Calculated properties

Crystal, Space group, Theory, Volume [Å^3/atom], measured
K3As (tripotassium arsenide), "P6_3/mmc, No. 194", r²SCAN, 37, volume = 36.99 Å³/atom (diffraction)
La3Ru, "Pnma, No. 62", r²SCAN, 31, -
Si3P2, P21/m, r²SCAN, 21, -
GeSiAs2Se2, Pnna, r2SCAN+rVV10, 25, -
TiReO5(CN), "Cm, No. 8", r2SCAN+rVV10, 14, -
Tl4CaF6, "R-3c, No. 167", r²SCAN, 20, -
BaCuSi2As3, "P-62m, No. 189", r²SCAN, 26, -
GaSb (gallium(III) antimonide), "I-4m2, No. 119", r²SCAN, 23, -
K11Na10Cl21, "C2/m, No. 12", r2SCAN+rVV10, 26, -
BaHgAsH, "R3m, No. 160", HSE, 38, -
Ba2PbBrCl5, "Cm, No. 8", r²SCAN, 33, -
Pd2SnPo, P-6m2, GGA-PBE, 22, -